DFT results

Mn2AlSi (space group Immm, no. 71) by r2SCAN meta-GGA -> calculated energy gap 0.00 eV
Ca4Al3GaO10 (space group C2/m, no. 12) by MN15 -> calculated energy gap 6.77 eV
Cd2MgHg2ZnS6 (space group Cm), -3% biaxial strain in the (001) plane by MS1 -> calculated energy gap 1.18 eV
InGa3P2As2 (space group R3m, no. 160) by HSE06 hybrid DFT -> calculated energy gap 0.97 eV
AtI3 (space group Cmc21, no. 36) by TASK -> calculated energy gap 0.90 eV
PtTe2 (space group P-3m1), -1% uniaxial strain along [11-20] by HSE06 hybrid DFT -> calculated energy gap 0.00 eV [lab value: PtTe2 (1T monolayer, P-3m1): band gap = 0.51 eV (monolayer, film, scanning tunneling spectroscopy)]
ScCu2GaO4 (space group P-3m1, no. 164), ε_biax = +0.75% in the (0001) plane by RS-DDH -> calculated energy gap 2.48 eV
Ba3La4O9 (space group R3, no. 146) by DD-RSH-CAM -> calculated energy gap 5.70 eV
ZnCdTe2 (space group Pmc21, no. 26) by HSEsol -> calculated energy gap 1.79 eV
Al3B2As5 (space group Imm2, no. 44), ε_biax = +1.5% in the (100) plane by PBE0 -> calculated energy gap 1.96 eV
Cs2Mg3SiAs4 (space group C222, no. 21) by DD-r2SCANH -> calculated energy gap 2.24 eV
In2Sc3N5 (space group C2/m, no. 12) by HSE12s -> calculated energy gap 2.46 eV
LiYPdPb (space group F-43m) by GW (G₀W₀@r2SCAN) -> calculated energy gap 0.52 eV
SeS (space group P1) by r2SCAN+D3(BJ) (remark: doubtful: it relaxed to a cell whose proportions differ from the given one's by over 8%) -> calculated energy gap 1.65 eV
In2Al2PSb3 (space group R3m, no. 160), ε_biax = -1% in the (0001) plane by AM05 -> calculated energy gap 0.00 eV
Mg2AgZn2Hg (space group C2/m), +0.75% biaxial strain in the (001) plane by WC -> calculated energy gap 0.00 eV
BaCa3Se4 (space group P4/mmm) by HSE06 hybrid DFT -> calculated energy gap 2.88 eV
NbIr5 (space group Cmmm, no. 65) by rev-vdW-DF2+SOC -> calculated energy gap 0.00 eV
Ag3BiSe4 (space group C2/m, no. 12) by HSE06 hybrid DFT -> calculated energy gap 0.00 eV
wurtzite MgO (space group P63mc) by r2SCAN meta-GGA -> calculated energy gap 4.23 eV [lab value: MgO (rock-salt, Fm-3m): band gap = 8.0 eV (approximate value)]
SrBi2O4 (space group C2/m, no. 12), [001] axis strained uniaxially by -1% by vdW-DF-cx -> calculated energy gap 2.62 eV
TaNb3 (space group P2/m, no. 10) by HSE06 hybrid DFT -> calculated energy gap 0.00 eV
Al2Ga3N4P (space group Imm2, no. 44) by DFT (PBEsol) (remark: doubtful: the gap is so narrow that the bands may be crossed or inverted) -> calculated energy gap 0.05 eV
RbNa2BiBr6 (space group R3, no. 146) by DFT (PBEsol) -> calculated energy gap 3.57 eV